DFT results

Experiment gives CaMg(CO3)2 (R-3) a = 4.807, c = 16.003 Å (dolomite, single crystal).
Q: What does r²SCAN give for dolomite (CaMg(CO3)2)?
A: The cell parameter a is 4.810 Å and the c lattice constant is 15.938 Å.

Experiment gives K (Im-3m) a = 5.333 Å (bcc, 293 K).
Q: What does r2SCAN+D4 give for body-centered cubic K?
A: The cell parameter a is 5.326 Å.

When Cr3Si (Pm-3n) is measured, a = 4.56 Å (cubic).
Q: What does optB86b-vdW give for A15 Cr3Si?
A: The cell parameter a is 4.490 Å.

In the lab, BaZnOS (Cmcm) shows a = 3.962, b = 12.854, c = 6.117 Å (240 K, diffraction, on the paper's own axes).
Task: estimate the LAK result for BaZnOS [Cmcm].
Answer: cell parameter a 3.993 Å, b lattice parameter 13.105 Å and c lattice constant 6.213 Å

Experimentally, MoI2 (Cmce) has a = 15.803, b = 12.562, c = 12.562 Å (diffraction, on the paper's own axes).
Task: estimate the r²SCAN result for MoI2 [Cmce].
Answer: cell parameter a 16.651 Å, b lattice parameter 12.806 Å and c lattice constant 12.823 Å

Experiment gives CdO (Fm-3m) a = 4.695 Å (298 K).
Q: What does vdW-DF-cx give for CdO [Fm-3m]?
A: The cell parameter a is 4.698 Å.

Experimentally, Pd3Sn (Pm-3m) has a = 3.976 Å (single crystal, powder X-ray diffraction).
Task: estimate the HSE06+D3 result for atokite (Pd3Sn).
Answer: cell parameter a 3.930 Å

In experiments on CuV2S4 (Fd-3m), a = 9.824 Å (spinel).
Task: estimate the vdW-DF2 result for spinel CuV2S4.
Answer: cell parameter a 10.165 Å

Experimentally, Co (P63/mmc) has a = 2.507, c = 4.069 Å (X-ray diffraction).
Task: estimate the LAK result for α-Co [P6_3/mmc].
Answer: cell parameter a 2.528 Å and c lattice constant 4.122 Å

As measured, HfRu (Pm-3m) has a = 3.233 Å (diffraction).
Task: estimate the r2SCANh result for B2 HfRu.
Answer: cell parameter a 3.228 Å

Experiment gives Be (P63/mmc) a = 2.29, c = 3.61 Å (α, hcp (A3)).
Task: estimate the r2SCAN-L result for Be [P6_3/mmc].
Answer: cell parameter a 2.256 Å and c lattice constant 3.554 Å

Q: What does r²SCAN give for Rb4Ge(P2S6)2 [C2/c]?
A: The cell parameter a is 12.490 Å, the c lattice constant is 23.868 Å and the crystallographic angle β is 100.87 degrees.